Calculations on Ti3Cu2In3 (P-62m, No. 189) (+1.6% equibiaxial strain in (0001), other strain components zero) with DFT-HSE06 yield a mean density of states in a window of roughly ±0.2 eV centred on E_F of 0.377 states/eV per atom, a spin polarization P close to the Fermi level of -74.83 % and a largest local magnetic moment (spin contribution) of 0.303 μ_B.

With PBEsol+SOC, we obtain for Fe2NiB2 (P4/mbm, No. 127) a mean density of states in a window of roughly ±0.2 eV centred on E_F of 0.854 states/eV per atom, a largest local magnetic moment (spin contribution) of 1.460 μ_B and a maximum absolute m_orb over all atomic sites of 0.018 μ_B.

Calculations on Ni5Co2Sn (I4/mmm, No. 139) with MS-B86bl yield a mean density of states in a window of roughly ±0.2 eV centred on E_F of 0.785 states/eV per atom, a spin polarization P close to the Fermi level of -45.37 % and a largest local magnetic moment (spin contribution) of 1.869 μ_B.

With r2SCAN+rVV10, we obtain for FeNi3 (I4/mmm, No. 139) a mean density of states in a window of roughly ±0.2 eV centred on E_F of 0.856 states/eV per atom, a mean Fermi velocity ⟨v_F⟩ of 2.829 10⁵ m/s, a spin polarization P close to the Fermi level of -67.54 % and a largest local magnetic moment (spin contribution) of 3.120 μ_B. Experiment gives FeNi3 (Pm-3m) an ordered moment of 2.97 μB (for Fe, neutron diffraction).

With PBEsol+SOC, we obtain for Zr3Sn (P63/mmc, No. 194) a mean density of states in a window of roughly ±0.2 eV centred on E_F of 0.862 states/eV per atom.

Calculations on hcp Cu (P63/mmc) (+3% biaxial strain in the (0001) plane) with DFT-HSE06 yield a mean density of states in a window of roughly ±0.2 eV centred on E_F of 0.232 states/eV per atom, a mean Fermi velocity ⟨v_F⟩ of 13.92 10⁵ m/s, a total energy per atom referenced to zero strain of 11.15 meV per atom and an average in-plane stress (σ_xx + σ_yy)/2 (tensile > 0) of 6.485 GPa.

Calculations on Ti6GaSn (Pmm2, No. 25) with DFT-PBEsol yield a mean density of states in a window of roughly ±0.2 eV centred on E_F of 0.936 states/eV per atom.

Calculations on CoNiCu4Al4 (Cm, No. 8) (ε = +1% along [001], all other strain components zero) with DFT-PBEsol yield a mean density of states in a window of roughly ±0.2 eV centred on E_F of 0.538 states/eV per atom, a total energy per atom referenced to zero strain of 0.709 meV per atom and a uniaxial tensile stress (negative in compression) of 1.930 GPa.

With DFT (LDA), we obtain for CaLaGa4 (F-43m, No. 216) (constrained to the CaLaAl4 lattice) a mean density of states in a window of roughly ±0.2 eV centred on E_F of 0.588 states/eV per atom.

Calculations on Ti (Cccm, No. 66) with OFR2 yield a mean density of states in a window of roughly ±0.2 eV centred on E_F of 1.995 states/eV per atom.

With LDA+SOC, we obtain for YMn2C2 (I4/mmm, No. 139) a mean density of states in a window of roughly ±0.2 eV centred on E_F of 0.904 states/eV per atom, a largest local magnetic moment (spin contribution) of 0.289 μ_B and a maximum absolute m_orb over all atomic sites of 0.004 μ_B.

Calculations on Hf3Ni4 (I4/mmm, No. 139) with DFT-PBEsol yield a mean density of states in a window of roughly ±0.2 eV centred on E_F of 0.948 states/eV per atom.

With DFT-PBEsol, we obtain for Pt2Si3 (P63/mmc, No. 194) (biaxial ε_∥ = +3%, (10-10) plane) a mean density of states in a window of roughly ±0.2 eV centred on E_F of 0.310 states/eV per atom, a total energy per atom referenced to zero strain of 20.94 meV per atom and an average in-plane stress (σ_xx + σ_yy)/2 (tensile > 0) of 7.112 GPa.

With DFT-r2SCAN, we obtain for Co6SiSb (P4/mmm) (-2.25% uniaxial strain along [001]) a mean density of states in a window of roughly ±0.2 eV centred on E_F of 0.854 states/eV per atom, a spin polarization P close to the Fermi level of -66.15 % and a largest local magnetic moment (spin contribution) of 1.870 μ_B.

Calculations on Ni3Pt4Cu (P4/mmm, No. 123) (ε = +3% along [001], all other strain components zero) with DFT-HSE06 yield a mean density of states in a window of roughly ±0.2 eV centred on E_F of 0.344 states/eV per atom, a spin polarization P close to the Fermi level of -28.95 % and a largest local magnetic moment (spin contribution) of 1.355 μ_B.

Calculations on AlB2-type CrB2 with DFT (LDA) yield a mean density of states in a window of roughly ±0.2 eV centred on E_F of 0.824 states/eV per atom, a mean Fermi velocity ⟨v_F⟩ of 2.957 10⁵ m/s, a largest local magnetic moment (spin contribution) of 0.000 μ_B and a spin polarization P close to the Fermi level of 52.37 %. Measurements on CrB2 (P6/mmm) find an ordered moment of 0.5 μB (hexagonal C32 (AlB2-type), single crystal, for Cr, neutron scattering).

Calculations on Ca2Ir2Pb (Immm, No. 71) with DFT-r2SCAN yield a mean density of states in a window of roughly ±0.2 eV centred on E_F of 0.457 states/eV per atom.

Calculations on MgAuSb (F-43m) (+2% biaxial strain in the (001) plane) with DFT-HSE06 yield a mean density of states in a window of roughly ±0.2 eV centred on E_F of 0.097 states/eV per atom, a total energy per atom referenced to zero strain of 4.848 meV per atom and an average in-plane stress (σ_xx + σ_yy)/2 (tensile > 0) of 1.609 GPa.

Calculations on Ni3AgSn2Sb (Cm, No. 8) (pressurized to 16 GPa) with LAK yield a mean density of states in a window of roughly ±0.2 eV centred on E_F of 0.345 states/eV per atom.

With DFT (LDA), we obtain for PtCu (C2/m, No. 12) a mean density of states in a window of roughly ±0.2 eV centred on E_F of 0.619 states/eV per atom and a mean Fermi velocity ⟨v_F⟩ of 4.106 10⁵ m/s.

Calculations on Co4PtPd2Ni3 (P4mm, No. 99) (pressurized to 20 GPa) with DFT-PBEsol yield a mean density of states in a window of roughly ±0.2 eV centred on E_F of 1.234 states/eV per atom, a spin polarization P close to the Fermi level of -67.93 % and a largest local magnetic moment (spin contribution) of 1.788 μ_B.

With DFT (LDA), we obtain for CsTcF6 (R-3m, No. 166) a mean density of states in a window of roughly ±0.2 eV centred on E_F of 1.692 states/eV per atom.

Calculations on Mn4Fe3Ni (P-4m2, No. 115) with DFT-PBEsol (remark: doubtful) yield a mean density of states in a window of roughly ±0.2 eV centred on E_F of 0.841 states/eV per atom, a spin polarization P close to the Fermi level of -15.38 % and a largest local magnetic moment (spin contribution) of 2.166 μ_B.

Calculations on Pb3SeTe2 (Cmmm, No. 65) (pressurized to 8 GPa) with DFT-PBEsol yield a mean density of states in a window of roughly ±0.2 eV centred on E_F of 0.528 states/eV per atom.